beta-Sn3N4 (P63/m) was studied in DFT (PBE), where its bulk modulus K equals 107 GPa. Experiment gives Sn3N4 (Fd-3m) a bulk modulus of 158 GPa (powder, high-pressure X-ray diffraction in argon). PtNiCu2 (Cm) was studied in EAM (force field), where its bulk modulus K equals 175 GPa. Within MACE-MPA-0 (machine-learned potential), NbTaRu2Ba4O12 (I4/mmm) is found to have a bulk modulus K of 156 GPa. Within MACE-MPA-0 (machine-learned potential), Al2Fe3Mo3C2 (P-4m2) is found to have a bulk modulus K of 227 GPa. Within DFT (PBEsol), Ca6AsNSb2 (Fm-3m) is found to have a bulk modulus K of 49 GPa. Within PET-OMat-S (machine-learned potential), GaIn5AsSb5 (Cm) is found to have a bulk modulus K of 39 GPa. Within DFT (PBE), InAl3Sb4 (P-43m) is found to have a bulk modulus K of 46 GPa. Within DFT (PBE), GaIn5P6 (P3m1) is found to have a bulk modulus K of 61 GPa. Within DFT (r2SCAN), Ga2AlIn3N6 (P31m) is found to have a bulk modulus K of 163 GPa. HfTi2N3 (I4/mmm) was studied in MACE-MPA-0 (machine-learned potential), where its bulk modulus K equals 257 GPa. In2PSb (P3m1) was studied in DFT (PBE), where its bulk modulus K equals 44 GPa. GaIn2P2As (Cm) was studied in PET-OMAD-S (machine-learned potential), where its bulk modulus K equals 63 GPa. Within DFT (PBEsol), Be3Y2As4 (P-6m2) is found to have a bulk modulus K of 68 GPa. Within EAM (force field), Ni2Fe (I4/mmm) is found to have a bulk modulus K of 278 GPa. MgSiO3 (R32) was studied in MACE-MPA-0 (machine-learned potential), where its bulk modulus K equals 205 GPa. In the lab, MgSiO3 (orthorhombic) shows a bulk modulus of 107.79 GPa (single crystal, 298 K, adiabatic, Hill average from single-crystal constants, Brillouin scattering). Within PET-OMAD-S (machine-learned potential), YGaSc3InN6 (Cm) is found to have a bulk modulus K of 177 GPa. Within SevenNet-0 (machine-learned potential), Li4Ag3NaS4 (P-43m) is found to have a bulk modulus K of 45 GPa. ZrCaSi2 (Amm2) was studied in DFT (PBE), where its bulk modulus K equals 87 GPa. Within MACE-MPA-0 (machine-learned potential), Mg2Ag4SiGeTe8 (C2) is found to have a bulk modulus K of 35 GPa. Zr2HfCN2 (Imm2) was studied in PET-OMAD-S (machine-learned potential), where its bulk modulus K equals 235 GPa. Within PET-OMat-S (machine-learned potential), CrV3Te6 (R-3) is found to have a bulk modulus K of 47 GPa. SnSi2C3 (Imm2) was studied in DFT (PBE), where its bulk modulus K equals 179 GPa. Sc5AlN6 (C2/m) was studied in DFT (PBE), where its bulk modulus K equals 203 GPa. Within PET-MAD-S 1.6 (machine-learned potential), In6AlGaN8 (Pm) is found to have a bulk modulus K of 148 GPa. In4CdMgO8 (F-43m) was studied in DFT (PBEsol), where its bulk modulus K equals 141 GPa. Within PET-MAD-S 1.6 (machine-learned potential), HgZn2SeTe2 (Imm2) is found to have a bulk modulus K of 47 GPa. Within DFT (r2SCAN), GaAlAs2 (P4/mmm) is found to have a bulk modulus K of 86 GPa. Ge4SSe3 (Pm) was studied in rev-vdW-DF2, where its bulk modulus K equals 29 GPa. Al2CuAg (Imm2) was studied in EAM (force field) (remark: doubtful: it relaxed to a cell whose proportions differ from the given one's by over 8%), where its bulk modulus K equals 111 GPa. GaYO3 (R32) was studied in DFT (PBEsol), where its bulk modulus K equals 173 GPa. MoWTaSi6 (Fmm2) was studied in PET-MAD-S 1.6 (machine-learned potential), where its bulk modulus K equals 179 GPa. Within DFT (r2SCAN), A15 Ta3Sb is found to have a bulk modulus K of 200 GPa.